We ran DFT (PBE) on Pb$_{2}$TiMnO$_{6}$ [P4/mmm] (-2% biaxial strain parallel to (001)) and found that its atomic volume is 11.8 Å3/atom.
We ran PET-OMat-S (machine-learned potential) on ordered Sn$_{0.25}$Si$_{0.75}$ [P3m1] (3 GPa) and found that its atomic volume is 23.0 Å3/atom.
When PbSnPBi [R3m] is calculated with revPBE+D3(BJ), the atomic volume is 37.1 Å3/atom.
We ran DFT (r2SCAN) on ZrN [P6$_{3}$/mmc] and found that its atomic volume is 12.1 Å3/atom. Experiment gives ZrN (Fm-3m) a volume of 11.99 Å³/atom (diffraction).